According to r2SCAN+D3(BJ), rhombohedral MoSTe (R3m) ((0001) biaxial strain, ε = -2.4%) (remark: without LO-TO splitting) has an ω_max(Γ) of 428 1/cm.
According to PET-OMat-S+D3(BJ) (machine-learned potential), rhombohedral Mg2AsI (R3m) (at the lattice parameters of Mg2AsBr) (remark: without LO-TO splitting) has an ω_max(Γ) of 363 1/cm.
At the MACE-MPA-0 (machine-learned potential) level, monoclinic LaYRu4As4 (C2/m) (remark: without LO-TO splitting) shows an ω_max(Γ) of 253 1/cm.
At the MACE-MPA-0 (machine-learned potential) level, trigonal Cu2InAlO4 (P-3m1) (remark: without LO-TO splitting) shows an ω_max(Γ) of 711 1/cm.
According to r²SCAN, MoSi2-type Hf2Cu (I4/mmm) (+1.6% biaxial strain in the (001) plane) (remark: without LO-TO splitting) has an ω_max(Γ) of 162 1/cm.
At the MACE-MPA-0 (machine-learned potential) level, cubic FeAl (Pm-3m) (remark: without LO-TO splitting) shows an ω_max(Γ) of 294 1/cm.
At the MACE-MPA-0 (machine-learned potential) level, a nanosheet of RuNiCl6 (biaxial in-plane strain ε = +1%) (remark: without LO-TO splitting) shows an ω_max(Γ) of 303 1/cm.
According to GGA-PBEsol, orthorhombic Li2AgCl3 (Immm) ((100) in-plane biaxial strain of +2.4%, no out-of-plane cell relaxation) (remark: without LO-TO splitting) has an ω_max(Γ) of 257 1/cm.
According to optB88-vdW, cubic Li3NbS4 (P-43m) ((001) biaxial strain, ε = +1.5%) (remark: without LO-TO splitting) has an ω_max(Γ) of 480 1/cm.
According to SevenNet-0+D3(BJ) (machine-learned potential), rhombohedral SrCa2Zr2Nb2O12 (R-3m) (remark: without LO-TO splitting) has an ω_max(Γ) of 902 1/cm.
At the rigid-ion Morse (force field) level, tetragonal ordered Mg0.4Zn0.6O (I-4m2) (remark: without LO-TO splitting) shows an ω_max(Γ) of 697 1/cm.
Experimentally, unstrained MnF2 (P42/mnm) has a highest zone-centre phonon of 476 cm⁻¹ (polarized Raman scattering at room temperature). According to MACE-MPA-0 (machine-learned potential), rutile-type MnF2 ((001) biaxial strain, ε = +1.2%) (remark: not the ground state; without LO-TO splitting) has an ω_max(Γ) of 355 1/cm.
Measurements on unstrained K3TaO8 (I-42m) find a highest zone-centre phonon of 833 cm⁻¹ (powder, room-temperature Raman). According to r2SCAN+D3(BJ)-ATM, tetragonal K3TaO8 (I-42m) ((001) biaxial strain, ε = +1.5%) (remark: without LO-TO splitting) has an ω_max(Γ) of 904 1/cm.
According to SevenNet-0 (machine-learned potential), tetragonal AlTaSe4 (I41md) (remark: without LO-TO splitting) has an ω_max(Γ) of 300 1/cm.
According to CHGNet 0.3.0 (machine-learned potential), Ca2HfGeO6 (P4/mmm) (remark: without LO-TO splitting) has an ω_max(Γ) of 819 1/cm.
According to PBE+D3(BJ), rhombohedral ordered AlAs0.5Sb0.5 (R3m) (remark: without LO-TO splitting) has an ω_max(Γ) of 361 1/cm.